Simulation summary

formula  symmetry  theory  result  experiment
trigonal iron zirconium chloride FeZrCl6  P-31c, No. 163  r2SCAN+rVV10  formation energy -1.79 eV per atom  -
BaI2  P42/mnm  GGA-PBE  formation energy -1.79 eV per atom  BaI2 (PbCl2 type, Pnma): formation enthalpy = -144 kcal/mol (298 K)
orthorhombic ScCoBe4 intermetallic  Cmmm, No. 65  r²SCAN  theoretical energy gap 0.00 eV  -
Na2Cr2O7  P-31m  GGA-PBE  volume 17.8 Å³/atom  Na2Cr2O7 (P-1): volume = 14.97 Å³/atom (diffraction)
orthorhombic rubidium nickel oxide RbNiO2  Pna21, No. 33  r2SCANh  volume 16.1 Å³/atom  -
tetragonal Na2V2OSe2  I4/mmm, No. 139  r2SCAN+rVV10  calculated density 4.39 g/cc; E_compound − E_competing phases -4 meV/atom; E_coh 4.41 eV per atom  -
tetragonal copper gallium iodide CuGaI4  I-4, No. 82  HSEsol  theoretical energy gap 2.96 eV  -
rhombohedral Hf3N3SeCl  R3m, No. 160  r2SCANh  E_g (r2SCANh) 1.77 eV  -